[r²SCAN] NaGaSiO4 (I-4): mean lattice thermal conductivity at 300 K = 3.175 W/(m K), lattice thermal conductivity across the c axis at 300 K = 3.042 W/(m K), lattice thermal conductivity along the c axis at 300 K = 3.441 W/(m K), mean lattice thermal conductivity at 300 K with a single isotope of each element = 3.178 W/(m K)
[PET-OMat-S (machine-learned potential)] YScAlN3 (P3m1), +2% uniaxial strain along [0001]: mean lattice thermal conductivity at 300 K = 5.491 W/(m K), lattice thermal conductivity across the c axis at 300 K = 5.450 W/(m K), lattice thermal conductivity along the c axis at 300 K = 5.572 W/(m K), mean lattice thermal conductivity at 300 K with a single isotope of each element = 5.491 W/(m K)
[r²SCAN] Mg1 S3 Zn2 (I-4m2): mean lattice thermal conductivity at 300 K = 15.54 W/(m K), lattice thermal conductivity across the c axis at 300 K = 17.18 W/(m K), mean lattice thermal conductivity at 300 K with a single isotope of each element = 16.17 W/(m K)
[PET-MAD-S 1.6 (machine-learned potential)] BeTe (beryllium telluride) (P42/mnm): mean lattice thermal conductivity at 300 K = 21.83 W/(m K), lattice thermal conductivity across the c axis at 300 K = 17.71 W/(m K), lattice thermal conductivity along the c axis at 300 K = 30.07 W/(m K), mean lattice thermal conductivity at 300 K with a single isotope of each element = 25.76 W/(m K)
[PET-OMat-S (machine-learned potential)] Al2 In1 N1 P2 (Imm2), at 4 GPa: mean lattice thermal conductivity at 300 K = 25.65 W/(m K), mean lattice thermal conductivity at 300 K with a single isotope of each element = 25.73 W/(m K)
[PET-OMAD-S (machine-learned potential)] B3 N1 P2 (Imm2), +2.4% uniaxial strain along [001]: mean lattice thermal conductivity at 300 K = 127.5 W/(m K), mean lattice thermal conductivity at 300 K with a single isotope of each element = 133.6 W/(m K)
[PET-MAD-S 1.6 (machine-learned potential)] zincblende magnesium telluride: mean lattice thermal conductivity at 300 K = 17.10 W/(m K), mean lattice thermal conductivity at 300 K with a single isotope of each element = 17.97 W/(m K)
[PET-OMat-S (machine-learned potential)] Al1 B5 N6 (P3m1), at 5 GPa: mean lattice thermal conductivity at 300 K = 204.3 W/(m K), lattice thermal conductivity across the c axis at 300 K = 261.6 W/(m K), lattice thermal conductivity along the c axis at 300 K = 89.80 W/(m K), mean lattice thermal conductivity at 300 K with a single isotope of each element = 254.6 W/(m K)
[PET-OMat-S (machine-learned potential)] Cd1 Hg1 Te2 (Pmc21): mean lattice thermal conductivity at 300 K = 1.135 W/(m K), mean lattice thermal conductivity at 300 K with a single isotope of each element = 1.138 W/(m K)
[r²SCAN] In5Ga2As3Bi4 (R3m) (remark: doubtful; metallic, and in good metals electrons carry most of the heat; the lattice part leaves out scattering by electrons, so may be too high): mean lattice thermal conductivity at 300 K = 2.105 W/(m K), lattice thermal conductivity across the c axis at 300 K = 2.394 W/(m K), mean lattice thermal conductivity at 300 K with a single isotope of each element = 2.108 W/(m K)
[PBEsol] zinc-blende SiGe: mean lattice thermal conductivity at 300 K = 115.5 W/(m K), mean lattice thermal conductivity at 300 K with a single isotope of each element = 159.4 W/(m K)
[PET-OMAD-S (machine-learned potential)] Ga3P2As (P3m1), -0.75% biaxial strain in the (0001) plane: mean lattice thermal conductivity at 300 K = 33.71 W/(m K), lattice thermal conductivity across the c axis at 300 K = 35.74 W/(m K), lattice thermal conductivity along the c axis at 300 K = 29.63 W/(m K), mean lattice thermal conductivity at 300 K with a single isotope of each element = 34.74 W/(m K)
[PET-MAD-S 1.6 (machine-learned potential)] Ba1 Bi1 Cl1 O2 (Cmcm): mean lattice thermal conductivity at 300 K = 3.417 W/(m K), mean lattice thermal conductivity at 300 K with a single isotope of each element = 3.426 W/(m K)
[PET-MAD-S 1.6 (machine-learned potential)] Al1 B1 N1 P1 (P3m1), -1% uniaxial strain along [1-100]: mean lattice thermal conductivity at 300 K = 202.7 W/(m K), lattice thermal conductivity across the c axis at 300 K = 236.4 W/(m K), lattice thermal conductivity along the c axis at 300 K = 135.2 W/(m K), mean lattice thermal conductivity at 300 K with a single isotope of each element = 207.7 W/(m K)
[PET-OMat-S (machine-learned potential)] Al2 Ga1 N3 (I-4m2), at 3 GPa: mean lattice thermal conductivity at 300 K = 116.1 W/(m K), lattice thermal conductivity across the c axis at 300 K = 136.7 W/(m K), mean lattice thermal conductivity at 300 K with a single isotope of each element = 122.0 W/(m K)
[PET-OMat-S (machine-learned potential)] rutile hafnium oxide, -2% biaxial strain in the (001) plane: mean lattice thermal conductivity at 300 K = 19.72 W/(m K), lattice thermal conductivity across the c axis at 300 K = 17.52 W/(m K), lattice thermal conductivity along the c axis at 300 K = 24.11 W/(m K), mean lattice thermal conductivity at 300 K with a single isotope of each element = 19.80 W/(m K) [expt.: unstrained HfO2 (monoclinic, P21/c): thermal conductivity = 1.14 W/(m K); unstrained HfO2 (phase not stated): thermal conductivity = 1.67 W/(m K) (311 K)]
[PBEsol] zinc-blende CdS (F-43m), +4.5% shear strain between [110] and [001] (remark: doubtful: two programs disagree under PBEsol): mean lattice thermal conductivity at 300 K = 14.45 W/(m K), mean lattice thermal conductivity at 300 K with a single isotope of each element = 15.18 W/(m K) [expt.: unstrained CdS (P63mc): thermal conductivity = 20 W/(m K) (283 K, handbook value)]
[PET-MAD-S 1.6 (machine-learned potential)] Ca1 Ga4 O8 Zn1 (F-43m): mean lattice thermal conductivity at 300 K = 6.369 W/(m K), mean lattice thermal conductivity at 300 K with a single isotope of each element = 6.406 W/(m K)
[PET-OMat-S (machine-learned potential)] Na1 Sc1 Se2 (P-3m1): mean lattice thermal conductivity at 300 K = 3.580 W/(m K), lattice thermal conductivity across the c axis at 300 K = 4.574 W/(m K), lattice thermal conductivity along the c axis at 300 K = 1.593 W/(m K), mean lattice thermal conductivity at 300 K with a single isotope of each element = 3.636 W/(m K)
[PET-OMat-S (machine-learned potential)] ceria (CeO2) (Fm-3m): mean lattice thermal conductivity at 300 K = 12.07 W/(m K), mean lattice thermal conductivity at 300 K with a single isotope of each element = 12.08 W/(m K) [expt.: thermal conductivity = 10.8 W/(m K) (300 K)]
[r²SCAN] GaAl3N4 (P-4m2), -1% biaxial strain in the (100) plane: mean lattice thermal conductivity at 300 K = 135.7 W/(m K), lattice thermal conductivity across the c axis at 300 K = 163.2 W/(m K), lattice thermal conductivity along the c axis at 300 K = 80.53 W/(m K), mean lattice thermal conductivity at 300 K with a single isotope of each element = 141.2 W/(m K)
[PET-OMat-S+D3(BJ) (machine-learned potential)] Al2 B3 N5 (Imm2), at 3 GPa: mean lattice thermal conductivity at 300 K = 101.9 W/(m K), mean lattice thermal conductivity at 300 K with a single isotope of each element = 105.4 W/(m K)
[PBEsol] zinc-blende InSb (F-43m): mean lattice thermal conductivity at 300 K = 14.02 W/(m K), mean lattice thermal conductivity at 300 K with a single isotope of each element = 14.11 W/(m K) [expt.: thermal conductivity = 16 W/(m K) (300 K, lattice part, n-type)]
[PET-OMat-S+D3(BJ) (machine-learned potential)] N1 O1 P1 (P32): mean lattice thermal conductivity at 300 K = 17.49 W/(m K), lattice thermal conductivity across the c axis at 300 K = 12.56 W/(m K), lattice thermal conductivity along the c axis at 300 K = 27.36 W/(m K), mean lattice thermal conductivity at 300 K with a single isotope of each element = 17.50 W/(m K)